At the PET-OMAD-S (machine-learned potential) level, Ti3Hg (Pm-3m) shows a longitudinal wave velocity of the polycrystalline aggregate of 4.446 km s⁻¹, an aggregate shear-wave velocity V_S of 2.041 km s⁻¹ and a Debye temperature derived from elastic moduli of 266.7 K.
At the PBEsol level, TaW2O8 (Amm2) shows a cell parameter a of 3.804 Å, a b-axis lattice constant of 6.547 Å, a unit-cell parameter c of 10.26 Å, a density ρ of 8.792 g/cm^3, a mean nearest-neighbour distance of 1.912 Å and a longest O–neighbour distance in the first coordination sphere of 2.091 Å.
At the r2SCAN+D3(BJ)-ATM level, AgCd2CCl (Imma) (atomic ordering with Ima2 symmetry) shows a volume of 18 Å^3/atom.
According to r²SCAN, TaNbO5 (Pm) has a calculated minimum direct band gap of 2.737 eV.
At the PBE level, SiGe (Cm) (uniaxial [010] strain of -0.8%) shows a cell parameter a of 13.18 Å, a b-axis lattice constant of 3.934 Å, a unit-cell parameter c of 9.726 Å, a density ρ of 3.807 g/cm^3, a mean nearest-neighbour distance of 2.403 Å and a shortest center-to-vertex distance in the Ge coordination polyhedron of 2.422 Å.
At the r²SCAN level, Ti2TaMoAl12 (P4/mmm) shows a volume of 15 Å^3/atom.
According to PBEsol, MgZnO2 (Pm) ((010) biaxial strain, ε = -1%) has a longest Zn–neighbour distance in the first coordination sphere of 1.999 Å and a strain perpendicular to the (010) plane of 1.106 %.
According to PBE, 2H-tungsten(IV) selenide has an average electron effective mass of 0.44 m0.
According to PET-MAD-S 1.6 (machine-learned potential), layered perovskite Sr2MoO4 (I4/mmm) (-2.4% uniaxial strain along [110]) has an E_strain of 3.537 meV atom⁻¹ and a uniaxial stress (tension positive) of -3.508 GPa.
At the PBEsol level, NiMn (Amm2) shows an electronic DOS in a window of about ±0.4 eV centered on the Fermi energy of 1.271 states/eV per atom and a largest local magnetic moment (spin contribution) of 1.940 μ_B.
At the PBEsol level, SnGe3 (P-4m2) shows a cell parameter a of 4.168 Å, a unit-cell parameter c of 5.918 Å, a density ρ of 5.437 g/cm^3 and a mean nearest-neighbour distance of 2.528 Å.
According to PET-MAD-S 1.6 (machine-learned potential), WTa3N2 (Imm2) has a formation energy from the elements of -0.8 eV per atom.
At the PBEsol level, Sc2BiFeO6 (R3) ((11-20) biaxial strain, ε = +1.5%) shows a unit-cell parameter c of 14.43 Å, a density ρ of 6.091 g/cm^3, a mean nearest-neighbour distance of 2.044 Å, a shortest center-to-vertex distance in the Bi coordination polyhedron of 2.352 Å, a longest Bi–neighbour distance in the first coordination sphere of 2.386 Å and a strain perpendicular to the (11-20) plane of -1.348 %.
At the r²SCAN level, orthorhombic dinickel silicide (uniaxial [100] strain of +1%) shows a calculated band gap of 0.0 eV. When unstrained Ni2Si (Pnma) is measured, the band gap is 0 eV (metallic, no gap).
According to SevenNet-0 (machine-learned potential), Pt3Zn3Sn2 (Pm) has a Hill-averaged shear modulus G_H of 18.10 GPa and an E_Hill of 50.38 GPa.
At the LDA level, HfNF (F-43m) (remark: without LO-TO splitting) shows a top zone-centre optical mode of 566 cm⁻¹.
At the LDA level, Sc3Y2Al3N8 (Cm) (on the lattice of Sc3In2Al3N8) shows a calculated minimum direct band gap of 0.700 eV.
According to PBEsol, lanthanum orthotantalate (C2/c) has a volume of 14 Å^3/atom. Experimentally, LaTaO4 (Cmc21) has a volume of 13.70 Å³/atom (diffraction).
At the r²SCAN level, BaCaTi2O6 (P4/mmm) (+1% strain along [110], no Poisson relaxation) shows an average electron effective mass of 0.63 m0.
According to PBE, a sheet of InS (+3% biaxial strain in its plane) has a calculated minimum direct band gap of 1.293 eV.
According to PBEsol, Hf2MnCo (I4/mmm) (remark: doubtful: the average over energy may be far from the value at the Fermi level itself, and can even change the other way) has an electronic DOS in a window of about ±0.4 eV centered on the Fermi energy of 0.656 states/eV per atom.
At the PBEsol level, Fe3Co2Ni (P-3m1) shows a volume of 11 Å^3/atom.
At the PBEsol level, Hg3PO4Br (P213) shows a volume of 16 Å^3/atom.
At the PBEsol level, antifluorite diberyllium carbide ((110) biaxial strain, ε = +2.4%) shows a density ρ of 2.379 g/cm^3, a mean nearest-neighbour distance of 1.875 Å, a shortest center-to-vertex distance in the Be coordination polyhedron of 1.875 Å, a longest Be–neighbour distance in the first coordination sphere of 1.916 Å and a strain perpendicular to the (110) plane of -0.492 %. In the lab, unstrained Be2C (Fm-3m) shows a density of 2.42 g/cm³.